At the PBEsol level, Ta2Ni [I4/mcm] (on the lattice of Zr2Ni) shows an average nearest-neighbor distance of 2.682 angstrom and an average nearest-neighbor distance at the 15-coordinate Ta site of 3.118 angstrom. At the LDA level, ZrSiC2 [P3m1] shows an atomic volume of 13 Å^3/atom. At the PBE level, CdSnTe2 [Cmmm] ([010]–[001] shear strain: +4.5%) shows a calculated bandgap of 0.0 eV. According to SCAN, PbSrZr2O6 [P4/mmm] has a calculated bandgap of 3.4 eV. According to r²SCAN, Hf3Mo3Sn2 [R32] (+1.2% biaxial strain in the (11-20) plane) has an atomic volume of 19 Å^3/atom. According to GFN1-xTB (tight binding), InGaN2 [P3m1] ((0001) in-plane biaxial strain of -0.75%) has an atomic volume of 15 Å^3/atom. At the MS2 level, Cs2AlGaS4 [C2] (ε_biax = +2.4% in the (001) plane, all other strains zero) shows an E_strain of 1.928 meV/atom and a direction-averaged in-plane stress σip (positive for tension) of 0.658 GPa. Experimentally, unstrained EuAl2Si2 (P-3m1) has a saturation moment per atom of 1.4 μB (single crystal, in a saturating field, 2 K, SQUID magnetisation). According to WC, EuAl2Si2 [P-3m1] (+1.5% uniaxial deformation along [0001], cell otherwise fixed) has a net magnetization of 1.4 μB/atom. According to r²SCAN, RbNaH2O2 [Pm] (+3% biaxial strain in the (001) plane, other dimensions held) has an E_strain of 4.019 meV/atom and a direction-averaged in-plane stress σip (positive for tension) of 1.232 GPa. According to SevenNet-l3i5 (machine-learned potential), CaSrRu2O6 [Imm2] has a wavenumber of the lowest-lying optical phonon at the Brillouin zone centre (negative if imaginary) of 31.02 cm-1. According to r2SCAN+rVV10, LaPt2Si [R-3m] (uniaxial strain ε = +2% along [11-20]) has a D(E) averaged from about 0.2 eV below to about 0.2 eV above EF of 0.409 states/eV per atom and a mean Fermi velocity ⟨vF⟩ of 6.742 10⁵ m/s. At the rev-vdW-DF2 level, WSnS4 [Imma] shows a D(E) averaged from about 0.4 eV below to about 0.4 eV above EF of 0.395 states/eV per atom. At the HSE06@PBE level, Si2As2O [Cmc2_1] ((100) in-plane biaxial strain of -2.25%) shows a calculated bandgap of 1.5 eV. According to PBE, Hf3TiC2N2 [P4mm] has a formation energy from the elements of -1.4 eV per atom. At the PW91 level, MnFe3 [C2/m] shows a net magnetization of 0.0 μB/atom. According to PBE, K3Cl2Br [I4/mmm] has a wavenumber of the lowest-lying optical phonon at the Brillouin zone centre (negative if imaginary) of 41.77 cm-1.